Computed values

Mn3Fe3PdNi [#67]
functional: DFT (PBEsol)
net moment: 2.0 μB per atom

Cs2KTbCl6 [#123], P4/mmm-ordered, unlike-pair fraction 67%
functional: r²SCAN50
net moment: 0.6 μB per atom

Ti3CrC4 [#65]
functional: DFT (PBEsol)
net moment: 0.1 μB per atom

Co5Ag3 [#25]
functional: TASK
net moment: 1.2 μB per atom

Mn7CuN2 [#123]
functional: DFT (r2SCAN)
net moment: 2.5 μB per atom

Co3N [P6322], +0.8% biaxial strain in the (10-10) plane
functional: DFT (PBEsol)
net moment: 0.6 μB per atom

L10 CoPt
functional: DFT (PBEsol)
net moment: 1.1 μB per atom
experimental value: net moment = 1.2 μB/atom

TmMn2Sn2 [#139]
functional: hybrid DFT (HSE06)
remark: doubtful: it relaxed to a cell whose proportions differ from the given one's by over 8%
net moment: 1.9 μB per atom

Be5Fe [#216], ε_[001] = -1.5%, uniaxial
functional: TM
net moment: 0.3 μB per atom

Fe5Si [P-62m]
functional: PBEsol+SOC
net moment: 0.7 μB per atom

RbCrSe2 [#166]
functional: DFT (r2SCAN)
net moment: 0.8 μB per atom

SrPtNi4 [P-6m2]
functional: DFT (PBEsol)
net moment: 0.2 μB per atom

Ta2VS6 [#162]
functional: MS0
net moment: 0.2 μB per atom

Rb2CuNiCl6 [#164]
functional: DFT (PBEsol)
net moment: 0.2 μB per atom

Cs3RbIr2Cl2Br10 [Pmm2], at 8 GPa
functional: HSE12
remark: doubtful: the run may have ended in a false, metastable or unconverged electronic or spin state
net moment: 0.0 μB per atom

Cr3GaC2 [P63/mmc], +1% uniaxial strain along [11-20]
functional: DFT (PBEsol)
net moment: 0.2 μB per atom